Computed values

Formula  Space group  lab value  Functional  Formation energy [eV per atom]
trigonal Zn<sub>2</sub>MgN<sub>2</sub>  P-3m1  -  r²SCAN  -0.3
monoclinic CdLi<sub>2</sub>SiSe<sub>4</sub>  P2<sub>1</sub>  -  r2SCAN+rVV10  -0.9
Nb4ZnC3  P63/mmc  -  r²SCAN  -0.6
PbSbF7  P21  -  r²SCAN  -2.6
monoclinic AlPt<sub>2</sub>Rh<sub>2</sub>Ge<sub>3</sub>  Pm  -  r²SCAN  -0.7
monoclinic Sn<sub>3</sub>O<sub>2</sub>F<sub>2</sub>  C2/c  -  r2SCAN+rVV10  -1.8
trigonal yttrium scandium gallium garnet (Y<sub>3</sub>Sc<sub>2</sub>Ga<sub>3</sub>O<sub>12</sub>)  P31m  -  r²SCAN  -3.2
orthorhombic Co<sub>3</sub>AgO<sub>6</sub>  Cmcm  -  r²SCAN  -1.0
orthorhombic AlCuBaNa<sub>2</sub>Si<sub>3</sub>  Pmn2<sub>1</sub>  -  r2SCANh  -0.2
orthorhombic magnesium tellurite (MgTeO<sub>3</sub>)  Pnma  -  r2SCAN+U  -1.9
orthorhombic plumbous iodide (PbI<sub>2</sub>)  Ibam  PbI2 (P-3m1): formation enthalpy = -175.5 kJ/mol (standard enthalpy quoted from a thermochemical table)  HSE06+D3  -0.5
tetragonal VTi<sub>2</sub>O<sub>6</sub>  P4<sub>2</sub>/mnm  -  r2SCAN+U+rVV10  -3.0
cubic sodium orthophosphate (Na<sub>3</sub>PO<sub>4</sub>)  P-43n  Na3PO4 (P-421c): formation enthalpy = -2.48 eV/atom (298 K)  r²SCAN  -2.3
tetragonal GaCuSiTe<sub>4</sub>  I-4  -  HSE06  -0.3
cubic InPt<sub>4</sub>Nd  F-43m  -  r²SCAN  -0.9
rhombohedral InLiI<sub>3</sub>  R-3  -  optB88-vdW  -0.8